Computed values

Within revPBE, Pd6SiGe2 [P-6] (remark: doubtful: it includes the strain energy of another functional's geometry) is found to have a mixing energy relative to Pd2Ge and Pd2Si in the P-62m structure of 5.366 meV atom⁻¹.
A sheet of BAs [P3m1] (1 layer) was studied in HSE06@PBE, where its calculated direct gap Eg,dir equals 1.192 eV. Experimentally, bulk BAs (zinc blende, F-43m) has a smallest direct gap of 4.12 eV (300 K, spectroscopic ellipsometry).
A neutral platinum vacancy defect (site 3 of 3) in NiPt3Si4 [Pm] (32-atom supercell, referenced to the pure elements) was studied in MACE-MPA-0 (machine-learned potential), where its E_form equals 1.93 eV.
Within rev-vdW-DF2, the (111) surface of L12 Ir3V (4.4 Å slab) is found to have a work function of 5.30 eV.
Within r2SCAN+rVV10, SnHfTe3S [Pm] (remark: doubtful) is found to have a density of states within about 0.2 eV of the Fermi energy of 0.222 states/eV per atom.
Carbon-site boron in otavite (cadmium(II) carbonate) [R-3c] (25% B doping) was studied in mBJ (remark: doubtful), where its total magnetization of the cell equals 0.997 Bohr magnetons.
Within PBEsol+D3(BJ), the (100) surface of Sn4CuAu3 [C2/m] (10.8 Å slab) (remark: doubtful: it includes the strain energy of another functional's geometry) is found to have an E_surf of 1.64 J m⁻².
The (110) surface of AlSb [F-43m] (19.5 Å film) was studied in r2SCAN (remark: doubtful: it includes the strain energy of another functional's geometry), where its E_surf equals 0.66 J m⁻².
Within r2SCAN, a neutral native oxygen interstitial in TiZrHf2O8 [I-42m] (simulation box of 24 atoms) is found to have a calculated width of the largest electronic gap close to EF of 3.482 eV and a calculated energy gap between occupied and unoccupied states of 3.482 eV.
Within PBEsol, ordered CdS0.5Se0.5 [R3m] is found to have a calculated width of the largest electronic gap close to EF of 0.487 eV and a calculated energy gap between occupied and unoccupied states of 0.487 eV.
Ta3Nb3As5P [Cm] was studied in LAK (remark: doubtful: it includes the strain energy of another functional's geometry), where its E_f equals -0.67 eV/atom.
Within PBEsol, the (100) surface of BaSrBi [Imm2] (5.1 Å film) is found to have a mean nearest-neighbour distance of 3.392 Å, a distance between the top and bottom atomic planes of the slab of 4.163 Å and a shortest interatomic contact of 3.300 Å.
Arsenic-site germanium (site 2 of 2) in ordered InP0.6As0.4 [Cm] (1/6 substitution) was studied in PET-MAD-S 1.6 (machine-learned potential), where its substitutional energy equals 1.46 eV.
Within r2SCAN, a neutral B-on-Fe antisite in Fe2B [I4/mcm] (24-atom cell, Fe-rich) (remark: doubtful: it includes the strain energy of another functional's geometry) is found to have an E_form of 2.62 eV.
The (11-20) surface of ordered AlP0.5As0.5 [R3m] (11.8 Å slab) was studied in r2SCAN (remark: doubtful: it includes the strain energy of another functional's geometry), where its E_surf equals 0.94 J m⁻².
Oxygen-site chlorine (6-fold site) in barium titanium oxide [Cmm2] (biaxial ε∥ = +2.4% on (110), doping level 1/18) was studied in r2SCAN (remark: doubtful), where its total magnetization of the cell equals 0.186 Bohr magnetons and its maximum spin magnetic moment on a single atom equals 0.039 Bohr magnetons.